Simulation summary

According to PET-OMat-S (machine-learned potential), PbSnSeTe in P3m1 has a volume of 41.7 Å³ per atom. At the PBEsol level, Li$_3$TlTe$_3$ in Pm$\bar{3}$m ((111) in-plane biaxial strain of +0.5%) shows a density of states within about 0.2 eV of the Fermi level of 0.444 states/eV per atom. At the LDA level, Zn$_2$In$_2$O$_5$ in P6$_3$/mmc shows a theoretical band gap of 0.80 eV. In the lab, Zn2In2O5 (phase not stated) shows a band gap of 2.9 eV (3.6e+20 carriers per cm³). At the HSE03 level, a two-dimensional structure of Sb$_6$STe$_8$ (biaxially strained in plane by +0.8%) shows a theoretical band gap of 0.76 eV. At the r2SCAN level, ThBi$_2$ in P4/nmm (pressure: 1 GPa) shows a change in volume of -1.444 %. According to PBEsol, Zr2GeSiO8 in I-4 has a lowest optical phonon at the zone centre (negative if imaginary) of 159.3 cm⁻¹, a mean electronic relative permittivity of 4.758, a long-wavelength refractive index (mean over directions) of 2.181 and a birefringence (extraordinary less ordinary index) of -0.037. At the PBEsol level, Cs$_2$HgF$_4$ in I4/mmm (pressure: 2 GPa) shows a hole mass (harmonic mean over directions) of 0.815 m_e. According to PBE, a two-dimensional structure of Pt$_3$Te$_2$ (biaxially strained in plane by +2%) has a lowest optical phonon at the zone centre (negative if imaginary) of -44.94 cm⁻¹. At the PBEsol+D3 level, Zn7S5Se2 in I-4m2 (+2.25% shear strain between [001] and [100]) shows a hole mass (harmonic mean over directions) of 0.366 m_e. At the PBE0 level, boron phosphide in P6$_3$/mmc shows a theoretical smallest direct gap of 1.114 eV. Measurements on BP (F-43m) find a smallest direct gap of 4.25 eV (film, photo- and electroreflectance). According to LDA, Sb$_4$S$_3$Se$_3$ in P2/m has a theoretical band gap of 0.00 eV. As measured, Sb4S3Se3 (alloy, Pnma) has a band gap of 1.33 eV (nanostructure, optical absorption). At the PBE level, MgZnTe2 in Cm shows a volume of 32.3 Å³ per atom.